{"formula": "Sc2PBi", "sg": "#166", "xc": "revPBE", "density of states within about 0.4 eV of the Fermi energy [states/eV per atom]": 0.515}
{"formula": "CuRuRhNiAl4", "sg": "Pmm2", "case": "1 + 1 superlattice", "xc": "DFT (PBEsol)", "mean atomic volume [Å³/atom]": 12.8}
{"formula": "NbW", "sg": "#129", "case": "4/4 SL", "xc": "DFT (PBE)", "density [g/cm³]": 13.49, "mean NN distance [Å]": 2.792, "cell length a [Å]": 3.229, "c-axis length [Å]": 13.06, "mean W–neighbor distance (8 nearest neighbors) [Å]": 2.779, "mean Nb–neighbor distance (8 nearest neighbors) [Å]": 2.836}
{"formula": "TiWO4", "sg": "#113", "case": "2/2 SL", "xc": "PBE+D3(BJ)-ATM", "mean atomic volume [Å³/atom]": 11.0}
{"formula": "ordered Zr0.5Ti0.5N", "sg": "#187", "case": "1/1 SL", "xc": "PET-OMat-S (machine-learned potential)", "mean atomic volume [Å³/atom]": 10.9}
{"formula": "PdPtGeSi", "sg": "#6", "case": "1/1 SL", "xc": "DFT (PBE)", "mean atomic volume [Å³/atom]": 16.0}
{"formula": "ordered BeI0.5Br1.5", "sg": "#8", "xc": "PET-OMat-S+D3(BJ) (machine-learned potential)", "mean atomic volume [Å³/atom]": 28.5}
{"formula": "ZrSeTe", "case": "atomically thin sheet, parallel bilayer, Se-on-Se stacking", "xc": "DFT (PBEsol)", "density of states within about 0.2 eV of the Fermi energy [states/eV per atom]": 0.262}
{"formula": "CoRhNi2Cu2", "sg": "#156", "case": "1/1 SL", "xc": "DFT (PBE)", "density of states within about 0.4 eV of the Fermi energy [states/eV per atom]": 1.117, "spin polarisation near the Fermi level [%]": -45.38, "largest single-site spin moment (m_max) [Bohr magnetons]": 1.705}
{"formula": "WSeS", "sg": "#187", "case": "2/2 SL", "xc": "PBE+D3(BJ)", "remark": "doubtful", "static k value": 12.7}
{"formula": "TiSnSe4", "sg": "P3m1", "xc": "DFT (LDA)", "calculated VBM–CBM gap [eV]": 0.00}
{"formula": "SrNaHg2", "sg": "#225", "xc": "r²SCAN+SOC", "remark": "doubtful: it includes the strain energy of another functional's geometry", "ΔHf [eV/atom]": -0.48}
{"formula": "In2GaAlAs2P2", "sg": "Pm", "case": "4 + 4 superlattice", "xc": "PET-MAD-S 1.6 (machine-learned potential)", "mean atomic volume [Å³/atom]": 24.2}
{"formula": "MgCdHg4Se6", "sg": "C2", "case": "2 + 2 superlattice", "xc": "DFT (PBEsol)", "ΔHf [eV/atom]": -0.39}
{"formula": "Pd2PbGe", "sg": "Pmn21", "xc": "DFT (r2SCAN)", "calculated VBM–CBM gap [eV]": 0.00}
{"formula": "ordered HfNI0.5Br0.5", "case": "atomically thin sheet, two monolayers in the same orientation, iodine above bromine", "xc": "PBE+D3(BJ)", "bilayer binding energy [J m-2]": 0.253}
{"formula": "CdI2", "case": "atomically thin sheet, parallel-stacked bilayer with I directly above non-interfacial I", "xc": "DFT (LDA)", "valence band maximum below the vacuum level [eV]": 6.30}
{"formula": "GaS", "case": "atomically thin sheet, bilayer, one layer rotated by 180°, S directly above S", "xc": "PBE+D3(BJ)", "cell length a [Å]": 3.603, "mean NN distance [Å]": 2.356, "out-of-plane distance between the outermost atoms [Å]": 13.02, "vertical separation of the two layer centers [Å]": 8.343}
{"formula": "MnPtTeSe", "sg": "#51", "case": "1/1 SL", "xc": "DFT (PBEsol)", "remark": "not the ground state", "mean atomic volume [Å³/atom]": 19.6}
{"formula": "Au3CuSn2Sb2", "sg": "P2", "case": "2 + 2 superlattice", "xc": "DFT (PBE)", "mean atomic volume [Å³/atom]": 23.1}
{"formula": "TaNbPSbS2", "sg": "#8", "case": "1/1 SL", "xc": "DFT (PBE)", "mean atomic volume [Å³/atom]": 19.5}
{"formula": "GeGaSbTe4", "case": "atomically thin sheet, parallel bilayer, Te-on-Te stacking", "xc": "DFT (LDA)", "remark": "doubtful", "work function φ [eV]": 5.11}
{"formula": "ordered Mo0.5W0.5O3", "sg": "#99", "case": "1/1 SL", "xc": "DFT (PBEsol)", "mean atomic volume [Å³/atom]": 13.9}
{"formula": "ScTlS2", "sg": "#166", "xc": "DFT (PBEsol)", "density [g/cm³]": 5.862, "mean NN distance [Å]": 2.714, "cell length a [Å]": 3.737, "c-axis length [Å]": 22.03, "mean S–neighbor distance (3 nearest neighbors) [Å]": 2.577}
{"formula": "Sc2Ta2AuAg", "sg": "Cm", "xc": "DFT (PBEsol)", "density of states within about 0.4 eV of the Fermi energy [states/eV per atom]": 0.687}
{"formula": "W6ReMo", "sg": "#115", "case": "1/1 SL", "xc": "optB86b-vdW", "density of states within about 0.4 eV of the Fermi energy [states/eV per atom]": 0.584}
{"formula": "hexagonal LaBr3", "sg": "#176", "lab value": "volume = 30.98 Å³/atom (diffraction)", "xc": "MS2", "mean atomic volume [Å³/atom]": 31.5}
{"formula": "ordered MoTe0.5S0.5Se", "sg": "#160", "case": "2/2 SL", "xc": "DFT (LDA)", "ΔHf [eV/atom]": -0.62}
{"formula": "SnZnTe2", "case": "atomically thin sheet, bilayer, one layer rotated by 180°, Te directly above Te", "xc": "r²SCAN+D3(BJ)", "cell length a [Å]": 4.268, "mean NN distance [Å]": 2.707, "out-of-plane distance between the outermost atoms [Å]": 14.24, "vertical separation of the two layer centers [Å]": 9.184}
{"formula": "ZrMoN2", "sg": "#187", "xc": "PET-MAD-S 1.6 (machine-learned potential)", "ΔHf [eV/atom]": -1.07}
{"formula": "TaNbW2S4Se4", "sg": "Pm", "case": "1 + 1 superlattice", "xc": "PBE+D3(BJ)", "ΔHf [eV/atom]": -0.87}
{"formula": "MoSeTe", "case": "sheet, two layers, parallel, Se over a hollow", "xc": "PBE+D3(BJ)", "remark": "doubtful", "electron affinity χ [eV]": 3.41}